Calculated properties

| formula | space group | case | method | theoretical band gap [eV] | experimental value |
|---|---|---|---|---|---|
| orthorhombic Co2C | #58 | (001) biaxial strain, ε = -0.75% | WC | 0.00 | - |
| rhombohedral AlGa3InSb5 | #160 | ε_biax = +2% in the (0001) plane, all other strains zero | HSE | 0.27 | - |
| orthorhombic Ir5Re | #65 | - | HSEsol | 0.00 | - |
| orthorhombic In4LaCa | #44 | uniaxial ε_[100] = -3%, ε_⊥ = 0 | BEEF-vdW | 0.00 | - |
| orthorhombic Ag2MgSiS4 | #31 | - | AM05 | 1.74 | - |
| trigonal Ag2LiRbTe2 | #164 | - | HSE | 1.42 | - |
| K2Li2ThO4 | C2/m | -1.5% biaxial strain in the (001) plane | HSE | 4.74 | - |
| ScInAl2N4 | P-4m2 | at 10 GPa | HSE | 3.35 | - |
| tetragonal GaLaY2N | #123 | - | HSE | 0.00 | - |
| monoclinic Mo2ZrO8 | #15 | uniaxially strained by -1.5% along [001] | LC-ωPBE | 9.79 | - |
| triclinic InAsSSe3 | #1 | - | r²SCAN | 1.45 | - |
| tetragonal Zn3MgTe4 | #115 | - | DD-r2SCANH | 2.78 | Zn3MgTe4 (alloy, F-43m): band gap 2.4 eV (UV-vis-NIR transmittance) |